DFT results

Within PBEsol, Ti2NbC2Si (P-6m2, no. 187) (remark: without LO-TO splitting) is found to have a highest Γ-point phonon frequency of 675 cm-1.
HgYAuGa (F-43m, no. 216) was studied in HSE06 (remark: doubtful), where its average Fermi velocity equals 9.730 10⁵ m/s.
TiGeAs (P4/nmm) was studied in MS0, where its calculated bandgap equals 0.0 eV.
ordered Cd0.2Zn0.8S0.6Te0.4 (R3m, no. 160) (at 1 GPa) was studied in HSE06, where its unit-cell edge length a equals 4.083 Å, its lattice parameter c equals 50.18 Å, its calculated density equals 4.987 g/cm^3, its mean distance to the closest neighbouring atom equals 2.410 Å, its minimum first-shell distance around Te equals 2.576 Å and its first-shell Te bond distance (max.) equals 2.800 Å.
ordered Rb0.5Na0.5MgP (P4mm, no. 99) was studied in MS1, where its average volume per atom equals 25 Å³ per atom.
Within PBEsol, HfPdPb (F-43m, no. 216) is found to have a ΔE_f of -0.5 eV atom⁻¹.
Within HISS, Z phase (TaCrN) is found to have an electronic density of states near the Fermi level (within about 0.2 eV) of 0.263 states/eV per atom.
Sn2P2Te5 (P-3m1) was studied in HSE06 (remark: doubtful), where its calculated smallest valence-to-conduction band gap at the same k-point equals 0.189 eV.
Within GFN1-xTB (tight binding), Ti6O (P-31m, no. 162) (-1% biaxial strain in the (11-20) plane) is found to have a frequency of the lowest Γ-point optical mode (negative values denote imaginary frequencies) of 159.9 cm-1.
Within PET-OMat-S (machine-learned potential), PbGe7 (I-42m, no. 121) is found to have a ΔE_f of 0.1 eV atom⁻¹.
Within r²SCAN, CuCrO2 (Cmcm, no. 63) (at 4.5 GPa) is found to have a net magnetization of 0.0 μB per atom.
Ga4AlP3Sb2 (R3m) (on the lattice of Ga4AlAs3Sb2) was studied in r²SCAN, where its frequency of the lowest Γ-point optical mode (negative values denote imaginary frequencies) equals 42.70 cm-1.
Within PET-MAD-S 1.6 (machine-learned potential), TiMo5 (P-1, no. 2) is found to have an average volume per atom of 16 Å³ per atom.
Fr2NaH3 (I4/mmm, no. 139) was studied in r²SCAN, where its average volume per atom equals 28 Å³ per atom.
Li2ThSnSe4 (P2/m, no. 10) (-3% biaxial strain in the (001) plane) was studied in PBEsol, where its average volume per atom equals 23 Å³ per atom.
ordered AlP0.25As0.75 (R3m, no. 160) (-1% biaxial strain in the (0001) plane) was studied in r²SCAN (remark: without LO-TO splitting), where its highest Γ-point phonon frequency equals 446 cm-1.
α-N (Pa-3, no. 205) (at 1 GPa) was studied in rVV10, where its calculated smallest valence-to-conduction band gap at the same k-point equals 6.903 eV. In experiments on N2 (Pa-3), the optical gap is 8.5 eV (film, 6 K, VUV absorption).
AlB3P4 (R3m) was studied in r²SCAN, where its average volume per atom equals 14 Å³ per atom.
Within PET-OMAD-S (machine-learned potential), In2Ga3As4Sb (R3m) is found to have a bulk modulus B of 53 GPa.
CoNi2Al3 (P4/mmm, no. 123) was studied in r²SCAN, where its unit-cell edge length a equals 2.821 Å, its lattice parameter c equals 8.723 Å, its calculated density equals 6.154 g/cm^3 and its mean distance to the closest neighbouring atom equals 2.464 Å.
Nb4AuZnC2 (P-6m2, no. 187) (on the lattice of Nb4AuAlC2) was studied in TPSS, where its electronic density of states near the Fermi level (within about 0.2 eV) equals 0.524 states/eV per atom.
Within HISS, RuSn2 (I4/mcm, no. 140) (+2% biaxial strain in the (110) plane) is found to have an electronic density of states near the Fermi level (within about 0.2 eV) of 0.433 states/eV per atom, a total energy per atom referenced to zero strain of 12.79 meV/atom and an average in-plane stress (σ_xx + σ_yy)/2 (tensile > 0) of 5.195 GPa.
Within PET-OMat-S (machine-learned potential), CaHfIr2Al (I-4m2, no. 119) is found to have a frequency of the lowest Γ-point optical mode (negative values denote imaginary frequencies) of 102.3 cm-1.
Within HISS, RbBrCl2 (R-3m, no. 166) is found to have a frequency of the lowest Γ-point optical mode (negative values denote imaginary frequencies) of 47.29 cm-1.
Within PBEsol, YIrZn (Cmcm, no. 63) is found to have a ρ(300 K) of 25 uOhm cm.
Within LDA, LiSrAs (P63/mmc, no. 194) is found to have an electron effective mass of 0.40 m_0.
Within HSE06, ordered Sc2Al0.5Ga0.5N (P-6m2, no. 187) is found to have a ΔE_f of -1.3 eV atom⁻¹.
Zn4Hg2Se2TeS3 (C2) was studied in PBEsol, where its electron effective mass equals 0.06 m_0.
Within r²SCAN, Ta4CuGa (I422, no. 97) is found to have an average volume per atom of 16 Å³ per atom.
Within r²SCAN, Cu2HgSnS2TeSe (Cm, no. 8) is found to have a ΔE_f of -0.3 eV atom⁻¹.
ScAgGa (P-6m2, no. 187) (+1.5% uniaxial strain along [1-100]) was studied in PET-MAD-S 1.6 (machine-learned potential) (remark: without LO-TO splitting), where its highest Γ-point phonon frequency equals 204 cm-1.
Within LDA, InGa3S2Te4 (P1) (remark: doubtful: it includes the strain energy of another functional's geometry) is found to have a ΔE_f of -0.4 eV atom⁻¹.